DFT results

formula, space group, case, functional, remark, result, experiment
BiSbSe3, -, "sheet, both in-plane lattice constants changed by -2%", GGA-PBEsol, -, theoretical E_gap 0.73 eV, -
BaCaSn2O6, P4/mmm, -, GGA-PBE, doubtful: it includes the strain energy of another functional's geometry, E_f -2.05 eV/atom, -
NaHMn2O5, Cm, -, SevenNet-0 (machine-learned potential), not the ground state, lowest optical phonon frequency at Γ (imaginary shown as negative) 33.92 1/cm, -
monoclinic In7P5As2, "C2, #5", ordered C2 structure with 52% unlike-atom pairs, GFN1-xTB (tight binding), -, V/N 27.0 Å³/atom, -
HfB2, P6/mmm, on the lattice of NbB2, r²SCAN, -, theoretical E_gap 0.00 eV, "unstrained HfB2 (P6/mmm): band gap = 0 eV (a metal, no gap)"
rhombohedral In4Ga3As7, "R3m, #160", -1% equibiaxial strain in (0001), GGA-PBEsol, -, V/N 25.5 Å³/atom, -
TiRuIrAl, P4mm, +3% uniaxial strain along [001], GGA-PBE, -, lowest optical phonon frequency at Γ (imaginary shown as negative) 131.4 1/cm, -
wurtzite SiGe, P63mc, +1% biaxial strain in the (0001) plane, Tersoff (force field), -, lowest optical phonon frequency at Γ (imaginary shown as negative) 123.6 1/cm, -
tetragonal BFN (Ba2FeNbO6), "P4/mmm, #123", +1.5% equibiaxial strain in (001), GGA-PBEsol, not the ground state, V/N 13.3 Å³/atom, -
B12PbSn, P4/mmm, at 6 GPa, r²SCAN, -, "theoretical direct gap E_g,dir 1.019 eV", -
cubic HfIr3, "Pm-3m, #221", -, r2SCAN+rVV10, -, bulk modulus 310 GPa, bulk modulus = 297.9 GPa (sound velocity)
cubic SnPb, "Fm-3m, #225", -, GGA-PBEsol, -, bulk modulus 49 GPa, -
hexagonal SbTe, "P63/mmc, #194", starting prototype: NiAs, HSE, -, theoretical E_gap 0.00 eV, -
orthorhombic tridymite (SiO2), C2221, +0.75% biaxial strain in the (001) plane, GGA-PBEsol, -, first-shell Si bond distance (max.) 1.621 Å; (001) out-of-plane strain 0.054 %, -
In2AlPSb2, P3m1, -, MACE-MPA-0 (machine-learned potential), -, lowest optical phonon frequency at Γ (imaginary shown as negative) 35.32 1/cm, -
orthorhombic PbMg2SeTe2, "Imm2, #44", -, r²SCAN, -, V/N 35.4 Å³/atom, -